Task: estimate the GGA-PBEsol result for LaCoSi [No. 129].
Answer: volume 19.1 Å³/atom

Q: What does GGA-PBEsol give for HfV3O6 [R-3]?
A: The volume is 11.7 Å³/atom.

Q: What does GGA-PBEsol give for TiFe4In [No. 216] (remark: doubtful)?
A: The volume is 12.8 Å³/atom.

Q: What does r²SCAN+D3(BJ) give for C10H8BrN3O2 [No. 11] ((001) biaxial strain, ε = -2%)?
A: The volume is 10.3 Å³/atom.
In experiments on unstrained C10H8BrN3O2 (P21/m), the volume is 11.20 Å³/atom (250 K, diffraction).

Task: estimate the GFN1-xTB (tight binding) result for Ge10Sn3SiC2 [No. 8] (+3.6% axial strain in the [010] direction).
Answer: volume 22.1 Å³/atom

Q: What does SevenNet-l3i5 (machine-learned potential) give for Au2SnSb [P4/mmm]?
A: The volume is 24.3 Å³/atom.

Q: What does PET-OMat-S (machine-learned potential) give for Mg4La2AuAg [No. 6]?
A: The volume is 25.1 Å³/atom.

Q: What does PET-OMat-S (machine-learned potential) give for ZnSiO3 [No. 72] (-2% axial strain in the [001] direction)?
A: The volume is 14.4 Å³/atom.
In experiments on unstrained ZnSiO3 (C2/c), the volume is 11.05 Å³/atom (diffraction).

Task: estimate the MACE-MPA-0 (machine-learned potential) result for Ca3SiO [Pnma] (-1.5% uniaxial strain along [100]).
Answer: volume 21.4 Å³/atom
As measured, unstrained Ca3SiO (Pnma) has a volume of 20.98 Å³/atom (diffraction).

Task: estimate the r²SCAN result for La2Ru2GaSi [No. 99].
Answer: volume 22.2 Å³/atom

Task: estimate the SevenNet-l3i5 (machine-learned potential) result for LiAgHgSiTe4 [Pc].
Answer: volume 31.9 Å³/atom

Q: What does SevenNet-l3i5+D3(BJ) (machine-learned potential) give for SbIn3Te6 [No. 11]?
A: The volume is 31.9 Å³/atom.

Task: estimate the GGA-PBEsol result for VWGe4 [No. 12] ((100) biaxial strain, ε = -1.6%).
Answer: volume 14.3 Å³/atom

Task: estimate the GFN1-xTB (tight binding) result for GaAlAs2 [P-4m2].
Answer: volume 22.8 Å³/atom

Task: estimate the AM05 result for Hf2ZrMoN2 [No. 38].
Answer: volume 14.4 Å³/atom

Q: What does MACE-MPA-0 (machine-learned potential) give for ZnTe [No. 181]?
A: The volume is 26.6 Å³/atom.
In the lab, ZnTe (F-43m) shows a volume of 28.22 Å³/atom (diffraction).

Task: estimate the HSE result for H8N2ClF [No. 216].
Answer: volume 8.0 Å³/atom

Q: What does SevenNet-0 (machine-learned potential) give for PdNiCuSn [No. 47]?
A: The volume is 14.6 Å³/atom.

Task: estimate the HSEsol+SOC result for CoPtPd2Si5 [P3m1] (-3% uniaxial strain along [0001]).
Answer: volume 14.7 Å³/atom

Q: What does MACE-MPA-0 (machine-learned potential) give for Hg3ZnTe4 [Amm2]?
A: The volume is 35.2 Å³/atom.

Q: What does GGA-PBEsol give for Ga6AsSb5 [C222]?
A: The volume is 27.5 Å³/atom.

Task: estimate the GGA-PBEsol result for HfPdCu [I4mm] (-0.5% biaxial strain in the (110) plane).
Answer: volume 15.5 Å³/atom

Q: What does DFT-LDA give for H3CdSBr3 [P1]?
A: The volume is 20.7 Å³/atom.

Task: estimate the GGA-PBEsol result for BaCuPS4 [No. 82].
Answer: volume 25.4 Å³/atom